* CsVOCl<sub>4</sub> (C2, monoclinic): DFT (r2SCAN) lattice parameter a 11.29 angstrom, cell length b 5.295 angstrom, cell parameter along the c axis 7.016 angstrom, mass density 2.893 g/cm^3, average nearest-neighbour interatomic distance 2.253 angstrom, ∠(a, c) of the conventional cell 110.7 degrees
* PtAlGe (F-43m, cubic): DFT (r2SCAN) lattice parameter a 5.927 angstrom, mass density 9.400 g/cm^3, average nearest-neighbour interatomic distance 2.567 angstrom, average distance d<sub>avg</sub> from Al to the 4 nearest atoms 2.567 angstrom
* In<sub>3</sub>Ga<sub>5</sub>Se<sub>5</sub>S<sub>3</sub> (P3m1, trigonal), at 1 GPa: r²SCAN+D3(BJ) lattice parameter a 3.770 angstrom, cell parameter along the c axis 31.69 angstrom, mass density 5.041 g/cm^3, average nearest-neighbour interatomic distance 2.467 angstrom, distance from gallium to the closest atom in its first coordination shell 2.381 angstrom, maximum first-shell bond length around gallium 2.595 angstrom
* SnPb<sub>3</sub>C<sub>2</sub>Ge<sub>2</sub> (Pmm2, orthorhombic), +1.6% biaxial strain in the (001) plane: DFT (r2SCAN) lattice parameter a 3.956 angstrom, cell length b 4.205 angstrom, cell parameter along the c axis 11.82 angstrom, mass density 7.678 g/cm^3, average nearest-neighbour interatomic distance 2.435 angstrom, distance from tin to the closest atom in its first coordination shell 2.291 angstrom
* AgCuGa<sub>4</sub> (P4/mmm, tetragonal): DFT (r2SCAN) lattice parameter a 4.065 angstrom, cell parameter along the c axis 6.328 angstrom, mass density 7.151 g/cm^3, average nearest-neighbour interatomic distance 2.513 angstrom, average distance d<sub>avg</sub> from Cu to the 8 nearest atoms 2.481 angstrom
* PtAu<sub>2</sub>Cu<sub>4</sub> (I4/mmm, tetragonal): DFT (r2SCAN) lattice parameter a 5.457 angstrom, cell parameter along the c axis 7.139 angstrom, mass density 13.17 g/cm^3, average nearest-neighbour interatomic distance 2.628 angstrom
* Ta<sub>2</sub>Si (P-3m1, trigonal): DFT (r2SCAN) lattice parameter a 3.336 angstrom, cell parameter along the c axis 5.449 angstrom, mass density 12.33 g/cm^3, average nearest-neighbour interatomic distance 2.545 angstrom, average distance d<sub>avg</sub> from Si to the 6 nearest atoms 2.545 angstrom; vs observed: Ta2Si (I4/mcm): density 13.54 g/cm³ (X-ray)
* Ag<sub>2</sub>CdSiS<sub>3</sub>Se (Cm, monoclinic): hybrid DFT (HSE06) lattice parameter a 8.012 angstrom, cell length b 7.902 angstrom, cell parameter along the c axis 7.094 angstrom, mass density 4.736 g/cm^3, average nearest-neighbour interatomic distance 2.315 angstrom, ∠(a, c) of the conventional cell 123.9 degrees
* Ag2CO3 (P21/m): DFT (r2SCAN) lattice parameter a 3.180 angstrom, cell length b 9.643 angstrom, cell parameter along the c axis 4.903 angstrom, mass density 6.103 g/cm^3, average nearest-neighbour interatomic distance 1.597 angstrom, ∠(a, c) of the conventional cell 93.59 degrees; vs observed: a = 4.852, b = 9.549, c = 3.254 Å (295 K, synchrotron X-ray powder diffraction, on the paper's own axes), density 6.077 g/cm³ (given as specific gravity)
* Pt3SSe2Te3 (P3m1), +2% uniaxial strain along [1-100]: r²SCAN+D3(BJ) lattice parameter a 3.924 angstrom, cell parameter along the c axis 15.26 angstrom, mass density 9.569 g/cm^3, average nearest-neighbour interatomic distance 2.580 angstrom, distance from tellurium to the closest atom in its first coordination shell 2.624 angstrom, maximum first-shell bond length around tellurium 2.654 angstrom
* Rb3Al2GaBi3H3 (R3), +1% uniaxial strain along [1-100]: hybrid DFT (HSE06) lattice parameter a 7.869 angstrom, cell parameter along the c axis 19.20 angstrom, mass density 4.920 g/cm^3, average nearest-neighbour interatomic distance 2.215 angstrom, mean transverse strain ε<sub>trans</sub> -0.292 %
* MgHg<sub>2</sub>S<sub>3</sub> (Cc, monoclinic), +2.4% uniaxial strain along [010]: hybrid DFT (HSE06) lattice parameter a 7.054 angstrom, cell length b 12.65 angstrom, cell parameter along the c axis 7.077 angstrom, mass density 5.787 g/cm^3, average nearest-neighbour interatomic distance 2.495 angstrom, distance from mercury to the closest atom in its first coordination shell 2.564 angstrom